DFT results

| Crystal | Space group | Case | Functional | Remark | Result | experimental value |
|---|---|---|---|---|---|---|
| manganese disulphide | Pa-3, No. 205 | - | PBEsol | - | density of states within about 0.4 eV of the Fermi level 0.631 states/eV per atom; spin polarisation near the Fermi level -94.45 %; largest spin moment on one atom 1.066 μB | MnS2 (pyrite, Pa-3): ordered moment = 5 μB (for Mn) |
| Ge1 Si6 Sn1 | R3, No. 146 | - | OFR2 | doubtful: it includes the strain energy of another functional's geometry | formation energy 0.19 eV/atom | - |
| titanium orthosilicate | I-4m2, No. 119 | - | rigid-ion Morse (force field) | - | lowest optical phonon at the zone centre (negative if imaginary) 249.5 cm⁻¹ | - |
| Al2 As4 Sr3 | C2/m, No. 12 | - | PET-OMAD-S (machine-learned potential) | - | volume 25.8 Å³/atom | - |
| As1 Mg2 N3 | Cmc2_1, No. 36 | - | G0W0+BSE | - | refractive index at 589 nm with excitons 2.160 | - |
| Bi1 Mg2 Sb1 Sr1 | P3m1, No. 156 | - | HSE06 | - | computed band gap 1.39 eV | - |
| diarsenic pentasulfide | Fdd2, No. 43 | - | PET-MAD-S 1.6 (machine-learned potential) | - | lowest optical phonon at the zone centre (negative if imaginary) 12.05 cm⁻¹ | - |
| Ba3 O1 Sn1 | Imma, No. 74 | - | r²SCAN | without LO-TO splitting | highest zone-center phonon 290 cm-1 | - |
| Si2CGe | I-42d | - | r²SCAN | - | volume 14.9 Å³/atom | - |
| CaZrO3 | R-3 | - | HSE06 | - | elastic constant C33 181.1 GPa; elastic constant C44 58.04 GPa; Poisson's ratio (Hill average) 0.298; longitudinal speed of sound in a polycrystal 7.138 km/s; transverse speed of sound in a polycrystal 3.829 km/s; elastic Debye temperature 532.8 K | - |
| post-perovskite magnesium metagermanate | - | - | HSE06 | - | computed smallest direct gap 4.767 eV | MgGeO3 (Pbca): optical gap = 5.68 eV (polycrystal, 295 K, diffuse reflectance) |
| N6 Zn1 | C2, No. 5 | -2.4% (001) biaxial strain, out-of-plane dimension fixed | r2SCAN+D3(BJ)-ATM | - | computed smallest direct gap 3.797 eV | - |
| Bi1 N1 Y2 | P4/nmm, No. 129 | biaxial ε∥ = +2%, (110) plane | PBEsol | - | lowest optical phonon at the zone centre (negative if imaginary) 46.56 cm⁻¹ | - |
| S3 Sn2 Te1 | Pm, No. 6 | - | rVV10 | - | lowest optical phonon at the zone centre (negative if imaginary) 52.89 cm⁻¹ | - |
| ReRh2 | Immm | - | HSE06 | - | density of states within about 0.2 eV of the Fermi level 0.557 states/eV per atom; mean Fermi velocity 6.660 10⁵ m/s; shear modulus (Hill average) 200.5 GPa; Young's modulus (Hill average) 504.9 GPa; Poisson's ratio (Hill average) 0.259; longitudinal speed of sound in a polycrystal 6.237 km/s | - |
| Ba2Cu2Cd2S5 | C2/m | - | LDA | - | hole mass (harmonic mean over directions) 0.555 m_e | - |